Simulation summary

Ba₂IrO₄ (I4/mmm), +0.5% biaxial strain in the (110) plane; HSE; DOS near EF (about ±0.2 eV) 0.397 states/eV per atom; E(ε) − E(0) 0.502 meV/atom; direction-averaged in-plane stress σip (positive for tension) 1.037 GPa
CuNi2Co3 (P4/mmm), on the lattice of PtNi2Co3; r²SCAN; DOS near EF (about ±0.2 eV) 0.679 states/eV per atom; spin polarisation of the electronic states near the Fermi level -59.69 %; highest spin moment of any atom 2.029 μ_B
SrRuO3 (I4/mcm), +2% uniaxial strain along [001]; r²SCAN+SOC; DOS near EF (about ±0.2 eV) 0.259 states/eV per atom; highest spin moment of any atom 1.440 μ_B; largest orbital moment magnitude on any atom 0.033 μ_B; vs experimental value: unstrained SrRuO3 (Pnma): ordered moment = 1.4 μB (for Ru, neutron powder diffraction)
sulfur (P4₂/mnm); r²SCAN; DOS near EF (about ±0.2 eV) 0.513 states/eV per atom; mean magnitude of the group velocity on the Fermi surface 5.414 10⁵ m/s
GaGe₂ScSe₅ (P3m1); DFT-LDA; DOS near EF (about ±0.2 eV) 0.316 states/eV per atom
ZrWAlC (P-3m1); GGA-PBEsol; DOS near EF (about ±0.2 eV) 0.365 states/eV per atom; G_VRH 111.0 GPa; polycrystalline Young's modulus (Hill) 273.5 GPa; elastic stiffness constant C11 300.8 GPa; elastic stiffness constant C12 84.99 GPa; elastic stiffness constant C13 119.5 GPa
Ca₂CuPd₃ (R3̄m), on the lattice of Ca2Pd3Ag; r²SCAN; DOS near EF (about ±0.2 eV) 0.396 states/eV per atom; orientationally averaged unscreened plasma frequency 4.274 eV; bare in-plane plasma frequency ωp,ab 4.043 eV; intraband plasma energy for polarisation parallel to the c axis 4.702 eV; ρ0λ averaged over transport directions 17.17 10⁻¹⁶ Ω m²; (ρλ)_ab 18.93 10⁻¹⁶ Ω m²
Sn2TiTe6 (C2/m); HSE03+SOC; DOS near EF (about ±0.2 eV) 0.507 states/eV per atom
HfSnZr (P4/nmm); HISS; DOS near EF (about ±0.2 eV) 0.582 states/eV per atom
Ag₅W (R32); GGA-PBEsol; DOS near EF (about ±0.2 eV) 0.983 states/eV per atom; G_VRH 42.73 GPa; polycrystalline Young's modulus (Hill) 117.2 GPa; elastic stiffness constant C11 238.2 GPa; elastic stiffness constant C12 129.3 GPa; elastic stiffness constant C13 101.2 GPa
FeP₂RhSr (I4̄m2); LDA (VWN); DOS near EF (about ±0.2 eV) 0.421 states/eV per atom
AuCa₃Pt₂ (P4/mmm); rMS-RPBEl; DOS near EF (about ±0.2 eV) 0.351 states/eV per atom
IrRh₂Zn (I4̄m2); r²SCAN; DOS near EF (about ±0.2 eV) 0.656 states/eV per atom; mean magnitude of the group velocity on the Fermi surface 3.763 10⁵ m/s; orientationally averaged unscreened plasma frequency 4.709 eV; bare in-plane plasma frequency ωp,ab 5.231 eV; intraband plasma energy for polarisation parallel to the c axis 3.436 eV; ρ0λ averaged over transport directions 10.50 10⁻¹⁶ Ω m²
C₂Si₂TaV₃ (P3m1); WC; DOS near EF (about ±0.2 eV) 0.476 states/eV per atom
ZnZr₅ (P6̄2m); HISS; DOS near EF (about ±0.2 eV) 0.494 states/eV per atom; G_VRH 54.96 GPa; polycrystalline Young's modulus (Hill) 138.6 GPa; elastic stiffness constant C11 164.6 GPa; elastic stiffness constant C12 47.89 GPa; elastic stiffness constant C13 68.65 GPa
GeLa₂Rh₃ (R3̄m); vdW-DF3-opt2; DOS near EF (about ±0.2 eV) 0.525 states/eV per atom
Al₃Cu₅ (Cmmm); HSE; DOS near EF (about ±0.2 eV) 0.189 states/eV per atom
HfNb3Zn4 (I4/mmm); GGA-PBEsol; DOS near EF (about ±0.2 eV) 0.594 states/eV per atom; G_VRH 62.66 GPa; polycrystalline Young's modulus (Hill) 164.8 GPa; elastic stiffness constant C11 207.3 GPa; elastic stiffness constant C12 130.7 GPa; elastic stiffness constant C13 115.4 GPa
CHfNTi (I4̄m2); HISS; DOS near EF (about ±0.2 eV) 0.208 states/eV per atom
La2RuZn3 (R-3m); r²SCAN; DOS near EF (about ±0.2 eV) 0.766 states/eV per atom; orientationally averaged unscreened plasma frequency 4.189 eV; bare in-plane plasma frequency ωp,ab 4.465 eV; intraband plasma energy for polarisation parallel to the c axis 3.573 eV; ρ0λ averaged over transport directions 11.87 10⁻¹⁶ Ω m²; (ρλ)_ab 11.01 10⁻¹⁶ Ω m²
Pt3Cu2 (R-3m); r²SCAN (remark: doubtful: the average over energy may be far from the value at the Fermi level itself, and can even change the other way); DOS near EF (about ±0.2 eV) 0.768 states/eV per atom
As₂SSc₃ (Immm), -1% biaxial strain in the (100) plane; rSCAN (remark: doubtful: the average over energy may be far from the value at the Fermi level itself, and can even change the other way); DOS near EF (about ±0.2 eV) 0.289 states/eV per atom
Hf5Hg (P4/mmm); GGA-PBEsol; DOS near EF (about ±0.2 eV) 1.147 states/eV per atom; G_VRH 49.43 GPa; polycrystalline Young's modulus (Hill) 129.1 GPa; elastic stiffness constant C11 182.9 GPa; elastic stiffness constant C12 51.98 GPa; elastic stiffness constant C13 93.74 GPa
NbRuSi (P6̄m2), +3% biaxial strain in the (10-10) plane; BLYP; DOS near EF (about ±0.2 eV) 0.670 states/eV per atom; mean magnitude of the group velocity on the Fermi surface 4.282 10⁵ m/s; E(ε) − E(0) 24.03 meV/atom; direction-averaged in-plane stress σip (positive for tension) 7.635 GPa